PBEsol gives BrCrMgP [Pmm2, No. 25] a volume of 24 Å³ per atom.
PBE predicts that A7 Sb ((0001) biaxial strain, ε = -1%) has a strain normal to the (0001) plane of 1.279 %.
revPBE gives cubic PbTiO3 [Pm-3m] (started as Pmmm) an energy of formation of -2.1 eV per atom. Experimentally, PbTiO3 (P4mm) has a formation enthalpy of -1195 kJ/mol (298 K).
PBEsol predicts that Al5In3P8 [P3m1, No. 156] has a volume of 22 Å³ per atom.
LDA gives Ru6GeSi [R-3m] an energy of formation of 0.1 eV per atom.
PET-MAD-S 1.6 (machine-learned potential) gives Ge3HfO8 [Immm, No. 71] (ε_[010] = -0.75%, uniaxial) a volume of 10 Å³ per atom.
PBEsol predicts that O4ScTa [P-4m2, No. 115] has a hole mass (harmonic mean over directions) of 1.186 m_e.
HSE06 gives BaCrO3 [Pm-3m] (on the lattice of BaMoO3) a net moment of 0.4 μB per atom.
SevenNet-0 (machine-learned potential) gives AlTe8V4 [F-43m, No. 216] a lowest optical phonon at the zone centre (negative if imaginary) of 58.82 cm⁻¹.
PBEsol predicts that NaLiCr2F8 [Immm] (+2.4% biaxial strain in the (100) plane) (remark: doubtful) has a hole mass (harmonic mean over directions) of 6.164 m_e.
SevenNet-l3i5 (machine-learned potential) gives AlB2-type B2Sc (ε_[11-20] = -1%, uniaxial) (remark: without LO-TO splitting) a top optical phonon of 599 cm⁻¹.
PBEsol gives Ge6Ti2W [C222, No. 21] a volume of 15 Å³ per atom.
PBEsol predicts that LiNZn [P21/c, No. 14] has a density of 4.325 g/cm³, a mean distance to the nearest neighbour of 1.950 Å, a lattice constant a of 4.701 Å, a lattice constant b of 5.155 Å, a lattice constant c of 7.069 Å and a β of the conventional cell of 129.3 °. Measurements on LiNZn (antifluorite type, F-43m) find a density of 4.61 g/cm³.
PBE predicts that MnO8SnTa2 [C2/m, No. 12] has a largest spin moment on one atom of 4.826 μB.
GFN1-xTB (tight binding) predicts that Si3Ge5 [P-43m] (+1% biaxial strain in the (001) plane, other dimensions held) has an energy relative to the unstrained cell of 2.482 meV/atom and a mean in-plane stress, positive in tension of 1.617 GPa.
HSE06 gives MgZnTe2 [P3m1] a theoretical band gap of 2.1 eV.
PBE predicts that a sheet of HfSTe (-1% biaxial strain in its plane) has a density of states within about 0.2 eV of the Fermi level of 0.226 states/eV per atom, an energy relative to the unstrained cell of 2.241 meV/atom and a mean in-plane stress, positive in tension of -0.778 N/m.
r²SCAN predicts that Ca4OPSb [Amm2, No. 38] (Amm2-type order, 67% pairs of dissimilar atoms) has a mean electron mass of 0.28 electron masses.
GFN1-xTB (tight binding) gives Ge3C [P3m1] (+3% shear strain between [1-100] and [0001]) a density of states within about 0.2 eV of the Fermi level of 0.113 states/eV per atom, an energy relative to the unstrained cell of 1.919 meV/atom and a shear stress of 1.099 GPa.
WC gives HfO4Zr [P-4m2, No. 115] ((001) biaxial strain, ε = -2%) a volume of 11 Å³ per atom.
PET-OMAD-S (machine-learned potential) gives CGeSi2 [R3m, No. 160] an energy of formation of 0.3 eV per atom.
PW91 predicts that Ca2MnO6Ti [P4/mmm, No. 123] (remark: not the ground state; doubtful) has a density of states within about 0.2 eV of the Fermi level of 0.068 states/eV per atom and a spin polarisation near the Fermi level of 85.57 %.
r²SCAN gives NbO2SeSr [P4/mmm, No. 123] a density of states within about 0.2 eV of the Fermi level of 0.299 states/eV per atom.
LDA predicts that VMoN2 [P4/mmm] (at 3 GPa) (remark: doubtful) has a net moment of 0.0 μB per atom.
PBEsol predicts that HfCd2 [Fd-3m] has a density of 11.06 g/cm³, a mean distance to the nearest neighbour of 2.936 Å, a lattice constant a of 7.853 Å and a mean distance from the Cd site to its 6 nearest neighbours of 2.776 Å.
PBEsol predicts that O6RuSr2Zr [P4/mmm, No. 123] (ε_[001] = -0.5%, uniaxial) has a volume of 13 Å³ per atom.
PBE predicts that B2Co2La [I4/mmm, No. 139] has a density of states within about 0.2 eV of the Fermi level of 0.440 states/eV per atom, a Drude plasma energy (mean over directions) of 3.788 eV, a Drude plasma energy (in the basal plane) of 3.480 eV, a Drude plasma energy (along c) of 4.338 eV, a resistivity times mean free path, ρλ (mean over directions) of 14.34 10⁻¹⁶ Ω m² and a resistivity times mean free path, ρλ (in the basal plane) of 16.61 10⁻¹⁶ Ω m².
LDA predicts that half-Heusler NiSbSc has a theoretical band gap of 0.3 eV. As measured, it has a band gap of 0.38 eV (Arrhenius fit of resistivity).
rev-vdW-DF2 gives BiClPbZn [P-6m2, No. 187] ((0001) biaxial strain, ε = +1%) a strain normal to the (0001) plane of -0.295 %.
SevenNet-0 (machine-learned potential) predicts that NbO6Sr2Zr [P4/mmm, No. 123] has an elastic constant C44 of 50.14 GPa, a Poisson's ratio (Hill average) of 0.308, a longitudinal speed of sound in a polycrystal of 6.845 km/s, a transverse speed of sound in a polycrystal of 3.603 km/s and an elastic Debye temperature of 495.1 K.
PET-OMat-S (machine-learned potential) predicts that CrLiSSe [Cm, No. 8] has a bulk modulus of 53 GPa.
SevenNet-0 (machine-learned potential) gives C2SiTa [P3m1, No. 156] a volume of 12 Å³ per atom.